titanium nickel silicide Ti3NiSi8 (Pm-3m); MACE-MPA-0 (machine-learned potential) (remark: without LO-TO splitting); top zone-centre optical mode: 407 cm^-1
indium scandium oxide InScO3 (P6_3/mmc); PET-MAD-S 1.6 (machine-learned potential) (remark: without LO-TO splitting); top zone-centre optical mode: 685 cm^-1
2H-GaAs, (10-10) biaxial strain, ε = -1%; PBEsol (remark: without LO-TO splitting); top zone-centre optical mode: 268 cm^-1; vs experimental value: GaAs (P63mc): highest zone-centre phonon = 267 cm⁻¹ (nanostructure, Raman scattering at room temperature)
strontium scandium tantalum oxide Sr2ScTaO6 (C2/c), (001) biaxial strain, ε = +1%; MACE-MPA-0 (machine-learned potential) (remark: without LO-TO splitting); top zone-centre optical mode: 780 cm^-1
C, free-standing 2D crystal, uniaxial strain of +4% in the sheet plane, transverse to the shortest primitive vector; AM05 (remark: doubtful; without LO-TO splitting); top zone-centre optical mode: 1534 cm^-1
indium gallium phosphide In2GaP3 (I-4m2), (110) biaxial strain, ε = -2%; PET-MAD-S 1.6 (machine-learned potential) (remark: without LO-TO splitting); top zone-centre optical mode: 349 cm^-1
lanthanum silver gallium oxide La4AgGaO8 (C2/m); SevenNet-0+D3(BJ) (machine-learned potential) (remark: without LO-TO splitting); top zone-centre optical mode: 611 cm^-1
rubidium potassium bromide RbK5Br6 (C2/m); PBEsol (remark: without LO-TO splitting); top zone-centre optical mode: 138 cm^-1
VN (P63/mmc), -3% biaxial strain in the (0001) plane, other dimensions held; PBEsol (remark: without LO-TO splitting); top zone-centre optical mode: 693 cm^-1
BaSb2O6 (P-31m), (0001) biaxial strain, ε = +2.4%; r2SCAN (remark: without LO-TO splitting); top zone-centre optical mode: 648 cm^-1
Bi2P2Se3 (R-3m); PET-MAD-S 1.6 (machine-learned potential) (remark: doubtful: it relaxed to a cell whose proportions differ from the given one's by over 8%; without LO-TO splitting); top zone-centre optical mode: 323 cm^-1
R8 Si (R-3), (0001) biaxial strain, ε = -0.5%; SevenNet-0 (machine-learned potential) (remark: without LO-TO splitting); top zone-centre optical mode: 339 cm^-1; vs experimental value: unstrained Si (Fd-3m): highest zone-centre phonon = 523 cm⁻¹ (298 K, Raman scattering)
delafossite AgInO2; PBEsol (remark: without LO-TO splitting); top zone-centre optical mode: 601 cm^-1; vs experimental value: highest zone-centre phonon = 614 cm⁻¹ (3-layer polytype, powder, Raman)
Ta-W compound TaW (Cmmm), (001) biaxial strain, ε = +1.2%; rev-vdW-DF2 (remark: without LO-TO splitting); top zone-centre optical mode: 192 cm^-1
rubidium potassium cadmium fluoride RbKCd2F6 (Fm-3m), at the lattice parameters of RbKZn2F6; PBE (remark: without LO-TO splitting); top zone-centre optical mode: 690 cm^-1
sodium oxide NaO (P-62m); PBEsol (remark: without LO-TO splitting); top zone-centre optical mode: 869 cm^-1; vs experimental value: highest zone-centre phonon = 794 cm⁻¹ (powder, Raman)